DFT results

Calculations on Zr2Ni2AlSb (I-42d) with PET-OMat-S (machine-learned potential) (remark: without LO-TO splitting) yield a highest phonon wavenumber at q = 0 (without LO–TO splitting) of 310 1/cm. With vdW-DF2, we obtain for BiGaBa2O6 (Fm-3m) (remark: without LO-TO splitting) a highest phonon wavenumber at q = 0 (without LO–TO splitting) of 567 1/cm. With r2SCAN meta-GGA, we obtain for cubic calcium ferrate(IV) (Pm-3m) (on the lattice of SrFeO3) (remark: without LO-TO splitting) a highest phonon wavenumber at q = 0 (without LO–TO splitting) of 541 1/cm. With PET-MAD-S 1.6 (machine-learned potential), we obtain for TlScLi2S2Se2 (P1) (remark: without LO-TO splitting) a highest phonon wavenumber at q = 0 (without LO–TO splitting) of 364 1/cm. Calculations on Ca4Si2Se7S (Pm) (+0.8% biaxial strain in the (100) plane) with r2SCAN meta-GGA (remark: without LO-TO splitting) yield a highest phonon wavenumber at q = 0 (without LO–TO splitting) of 480 1/cm. Calculations on Cd2SnSSe2 (P3m1) with PET-MAD-S 1.6 (machine-learned potential) (remark: without LO-TO splitting) yield a highest phonon wavenumber at q = 0 (without LO–TO splitting) of 207 1/cm. Calculations on AlIn3N3As (Pmm2) with DFT (PBEsol) (remark: without LO-TO splitting) yield a highest phonon wavenumber at q = 0 (without LO–TO splitting) of 557 1/cm. Calculations on GaTa2C MAX phase (-1.2% biaxial strain in the (0001) plane) with HSE06 hybrid DFT (remark: without LO-TO splitting) yield a highest phonon wavenumber at q = 0 (without LO–TO splitting) of 705 1/cm. With SevenNet-0 (machine-learned potential), we obtain for NiPdZrGe (F-43m) (remark: without LO-TO splitting) a highest phonon wavenumber at q = 0 (without LO–TO splitting) of 164 1/cm. With r2SCAN meta-GGA, we obtain for SnCuF6 (P-1) (-4.5% uniaxial strain along [010]) (remark: without LO-TO splitting) a highest phonon wavenumber at q = 0 (without LO–TO splitting) of 611 1/cm. With r2SCAN+D3(BJ)-ATM, we obtain for 10H-zinc sulphide (remark: without LO-TO splitting) a highest phonon wavenumber at q = 0 (without LO–TO splitting) of 346 1/cm. Measurements on ZnS (F-43m) find a highest zone-centre phonon of 277 cm⁻¹ (Raman scattering at room temperature). With DFT (PBEsol), we obtain for Na2SnGeBr6 (R3) (remark: without LO-TO splitting) a highest phonon wavenumber at q = 0 (without LO–TO splitting) of 170 1/cm. With r2SCAN+D3(BJ), we obtain for K3Ag3Bi2 (R-3m) (remark: without LO-TO splitting) a highest phonon wavenumber at q = 0 (without LO–TO splitting) of 179 1/cm. Calculations on Zr2ZnAl (Cmmm) with PET-OMAD-S (machine-learned potential) (remark: without LO-TO splitting) yield a highest phonon wavenumber at q = 0 (without LO–TO splitting) of 324 1/cm. Calculations on Sr3V2O8 (strontium orthovanadate) (R-3m) (+3% biaxial strain in the (10-10) plane, other dimensions held) with r2SCAN meta-GGA (remark: without LO-TO splitting) yield a highest phonon wavenumber at q = 0 (without LO–TO splitting) of 868 1/cm. Calculations on Cu2ZnI4 (P-42m) with DFT (PBEsol) (remark: without LO-TO splitting) yield a highest phonon wavenumber at q = 0 (without LO–TO splitting) of 176 1/cm. With PET-OMat-S+D3(BJ) (machine-learned potential), we obtain for VCa2N3 (C2/c) (on the lattice of Ca2NbN3) (remark: without LO-TO splitting) a highest phonon wavenumber at q = 0 (without LO–TO splitting) of 712 1/cm. Calculations on Sn2PbSrO6 (R3) (+1.6% uniaxial strain along [0001], other dimensions held) with r2SCAN meta-GGA (remark: without LO-TO splitting) yield a highest phonon wavenumber at q = 0 (without LO–TO splitting) of 607 1/cm. Calculations on W8SiGe3 (P422) with r2SCAN meta-GGA (remark: without LO-TO splitting) yield a highest phonon wavenumber at q = 0 (without LO–TO splitting) of 441 1/cm. Calculations on NaLuO2 (I41/amd) with DFT (PBEsol) (remark: without LO-TO splitting) yield a highest phonon wavenumber at q = 0 (without LO–TO splitting) of 433 1/cm. With PET-OMAD-S (machine-learned potential), we obtain for Ge3Si2 (R-3m) (+4.5% biaxial strain in the (0001) plane, other dimensions held) (remark: without LO-TO splitting) a highest phonon wavenumber at q = 0 (without LO–TO splitting) of 415 1/cm. With HSE06 hybrid DFT, we obtain for ZrSi2C3 (Imm2) (-1.5% uniaxial strain along [010]) (remark: without LO-TO splitting) a highest phonon wavenumber at q = 0 (without LO–TO splitting) of 811 1/cm. With DFT-LDA, we obtain for Al3GaAs2Sb2 (P3m1) (remark: without LO-TO splitting) a highest phonon wavenumber at q = 0 (without LO–TO splitting) of 366 1/cm. With r2SCAN meta-GGA, we obtain for RuPd3 (Pm-3m) (remark: without LO-TO splitting) a highest phonon wavenumber at q = 0 (without LO–TO splitting) of 221 1/cm.